With PBEsol, we obtain for VIrGa [I4mm] a formation energy of -0.42 eV atom⁻¹.
With RPA@PBEsol, we obtain for VZrCN [R3m] (remark: doubtful: it includes the strain energy of another functional's geometry) a formation energy of -1.03 eV atom⁻¹.
Calculations on BaAu<sub>2</sub>GeTe<sub>4</sub> [I222] with r2SCAN+SOC yield a formation energy of -0.59 eV atom⁻¹.
With PET-MAD-S 1.6 (machine-learned potential), we obtain for Mg<sub>3</sub>Sc<sub>6</sub>HfTi<sub>2</sub> [Cmmm] a formation energy of 0.04 eV atom⁻¹.
Calculations on AuCuSb<sub>2</sub> [Amm2] with LDA (remark: doubtful: it includes the strain energy of another functional's geometry) yield a formation energy of 0.03 eV atom⁻¹.
Calculations on Hf2ZrS6 [Cm] with PET-MAD-S 1.6 (machine-learned potential) yield a formation energy of -1.77 eV atom⁻¹.
With HSE06, we obtain for AlVO4 [C2/m] a formation energy of -2.70 eV atom⁻¹.
With HSE06, we obtain for Zn<sub>2</sub>Cd<sub>2</sub>SeS<sub>3</sub> [P1] a formation energy of -0.76 eV atom⁻¹.
Calculations on Cu<sub>3</sub>InRh<sub>2</sub>O<sub>6</sub> [C2/m] with PBEsol yield a formation energy of -0.86 eV atom⁻¹.
With PET-OMAD-S+D3(BJ) (machine-learned potential), we obtain for ordered ZnS<sub>0.8</sub>Te<sub>0.2</sub> [Imm2] a formation energy of -0.73 eV atom⁻¹.
With HSE06, we obtain for MgTiF<sub>6</sub> (magnesium hexafluorotitanate) [R-3] a formation energy of -3.67 eV atom⁻¹.
With PET-OMat-S (machine-learned potential), we obtain for InGa<sub>2</sub>AlP<sub>4</sub> [Amm2] a formation energy of -0.40 eV atom⁻¹.
With rVV10, we obtain for MgMoO<sub>4</sub> (magnesium molybdate) [I4<sub>1</sub>/amd] a formation energy of -2.42 eV atom⁻¹. Measurements on MgMoO4 (C2/m) find a formation enthalpy of -1400 kJ/mol (298 K, Kubaschewski's thermochemical tables).
Calculations on WPtAgAl [F-43m] with SevenNet-l3i5 (machine-learned potential) yield a formation energy of 0.26 eV atom⁻¹.
With SCAN, we obtain for VGeSb [I4mm] a formation energy of -0.03 eV atom⁻¹.
With PBEsol, we obtain for Nb2Co3Ni3 [C222] a formation energy of -0.21 eV atom⁻¹.